Computed values

Ag1 Cu2 Sn1 (Cmcm, no. 63) by r²SCAN => formation energy 0.09 eV/atom
CuGaAl (F-43m) by PBE+D4 (remark: doubtful: it includes the strain energy of another functional's geometry) => formation energy -0.12 eV/atom
ordered ZnS<sub>0.6</sub>Se<sub>0.2</sub>Te<sub>0.2</sub> (Imm2, no. 44), neutral Zn vacancy (site 2 of 5), 30-site supercell by r²SCAN => mean outward shift of the defect site's first shell of neighbours -0.295 Å, largest shift of a host atom 0.568 Å
ordered Ta<sub>0.5</sub>Nb<sub>0.5</sub>C (Pmma, no. 51), substitutional Pb impurity at the Nb site, 1 out of 8 by RPBE (remark: doubtful: it includes the strain energy of another functional's geometry) => substitution energy 7.62 eV
zinc blende HgSe (F-43m, no. 216) by r²SCAN => lattice constant a 6.183 Å; vs experimental value: a = 6.07 Å (zinc blende, 300 K)
ordered InP<sub>0.6</sub>Sb<sub>0.4</sub> (R3m, no. 160), (11-20) face, film 4.3 angstroms in thickness by PBE+D3(BJ) => ionization energy 5.11 eV
ordered Mg<sub>0.5</sub>Zn<sub>0.5</sub>Se (P3m1, no. 156), (11-20) face, film 8.3 angstroms in thickness by PBEsol+D3(BJ) => electron affinity 3.77 eV
3R-MoTe2 (R3m), sheet, 2 layers by rev-vdW-DF2 => calculated band gap 0.99 eV; vs experimental value: MoTe2 (P63/mmc): optical gap = 1.19 eV (film, 1 layer, 2 K, photoluminescence)
As2 Se3 (C2/m, no. 12), neutral Se vacancy (site 1 of 3), 30-atom simulation cell, As-rich chemical potentials by LAK (remark: doubtful: it includes the strain energy of another functional's geometry) => formation energy 1.06 eV
Ni7 Ru1 Si4 (C2/m, no. 12), (100) face, film 15.2 angstroms in thickness by GGA-PBEsol => surface energy 2.20 J/m2
rutile-type SiO<sub>2</sub>, (100) face, film 10.6 angstroms in thickness by PBE+D3 => calculated band gap 4.61 eV; vs experimental value: bulk SiO2 (P42/mnm): optical gap = 8.75 eV (single crystal, 290 K, optical absorption threshold)
B2 MgAg (Pm-3m, no. 221), substitutional Cd impurity at the Mg site, 1 out of 16 by GGA-PBE => density of states within about 0.4 eV of the Fermi level 0.284 states/eV per atom
eta2-AlCu, (100) face, film 15.9 angstroms in thickness by r²SCAN => density of states within about 0.2 eV of the Fermi level 0.225 states/eV per atom
As1 Ga1 In2 Sb2 (Imm2, no. 44), (010) face, film 13.3 angstroms in thickness by LDA => work function 4.65 eV
Bi1 Sb1 Te3 (R3m, no. 160), 2D slab, 2 ML by HSE06@PBE => calculated band gap 0.69 eV
PbSe (Cmcm), sheet, 4 layers by PBE0@PBE => calculated smallest direct gap 1.969 eV; vs experimental value: bulk PbSe (rocksalt, Fm-3m): smallest direct gap = 0.29 eV (300 K)